Calculated properties

* MgSc₂ZrO₆ [Ibca, orthorhombic]: r2SCAN volume 11.9 Å³ per atom
* Cs₂Ag₂HgAs₂ [C2/m, monoclinic]: r2SCAN+rVV10 volume 38.6 Å³ per atom
* Ge5Si3O16 [Cmmm]: r2SCAN volume 8.7 Å³ per atom
* Mn3WO6 [Pa-3]: r2SCAN+U volume 13.0 Å³ per atom; vs observed: Mn3WO6 (R-3): volume 11.96 Å³/atom (diffraction)
* LiAgBeSiS4 [Pc]: r2SCANh volume 18.5 Å³ per atom
* Cu₂RuS₃ [Pca2₁, orthorhombic]: r2SCAN+rVV10 volume 14.3 Å³ per atom
* V₂O₅ [Pnma, orthorhombic]: r2SCAN+U+rVV10 volume 12.2 Å³ per atom; vs observed: V2O5 (Pmmn): volume 12.80 Å³/atom (292 K, diffraction)
* CeMnCl6 [P2/c]: r2SCAN+U volume 27.0 Å³ per atom
* VSb₃S₆ [C2/m, monoclinic]: r2SCAN+rVV10 volume 22.9 Å³ per atom
* InGe2 [R-3m]: r2SCAN volume 24.8 Å³ per atom
* Mn₂GaSb [P4/nmm, tetragonal]: r2SCAN volume 21.8 Å³ per atom
* FeScSe3 [Fmm2]: r2SCAN+rVV10 volume 24.0 Å³ per atom
* SrCu₂RhN₃ [Pmm2, orthorhombic]: r2SCAN volume 18.9 Å³ per atom
* GaCrGeS₅ [P2/c, monoclinic]: r2SCAN+rVV10 volume 20.7 Å³ per atom
* BiAlO₃ [Cc, monoclinic]: r2SCAN volume 15.0 Å³ per atom
* W₄CrFePtCu [P-1, triclinic]: r2SCAN volume 14.6 Å³ per atom
* Al₂Ti₃O₅ [P-1, triclinic]: r2SCAN+U volume 10.4 Å³ per atom
* InAlBi₂ [Pccm, orthorhombic]: r2SCAN+rVV10 volume 30.2 Å³ per atom
* ZrSb2 [Pnma]: r2SCAN+rVV10 volume 24.0 Å³ per atom; vs observed: ZrSb2 (Pnnm): volume 24.13 Å³/atom (diffraction)
* SiSe2 [Ibam]: r2SCAN volume 30.6 Å³ per atom; vs observed: volume 28.25 Å³/atom (diffraction)
* Al₅Sb₄P [I4/mmm, tetragonal]: r2SCAN+rVV10 volume 21.9 Å³ per atom
* BaSr₂MoSe₆ [P-1, triclinic]: r2SCAN volume 29.0 Å³ per atom
* Ba₂SrPb₂Sn₄ [P-3m1, trigonal]: r2SCAN+rVV10 volume 35.0 Å³ per atom
* TcNi₂B₂ [Imm2, orthorhombic]: r2SCAN volume 9.2 Å³ per atom
* Au₂RuMoO₆ [Pc, monoclinic]: r2SCAN volume 12.9 Å³ per atom
* MgHg3O4 [C2/m]: r2SCAN+rVV10 volume 15.0 Å³ per atom
* SnSe₂ [Pa-3, cubic]: r2SCAN+rVV10 volume 29.0 Å³ per atom; vs observed: SnSe2 (P-3m1): volume 25.64 Å³/atom (diffraction)
* WSi₃ [Pbcm, orthorhombic]: r2SCAN volume 14.8 Å³ per atom
* ZrVSbO₇ [P-1, triclinic]: r2SCAN+rVV10 volume 10.8 Å³ per atom
* Ba₂O(O₂) [P6₃/mmc, hexagonal]: r2SCAN volume 20.0 Å³ per atom
* Nb2Ni3P4 [Pnma]: r2SCAN volume 13.4 Å³ per atom
* TiTaN₃ [Ibca, orthorhombic]: r2SCAN volume 11.1 Å³ per atom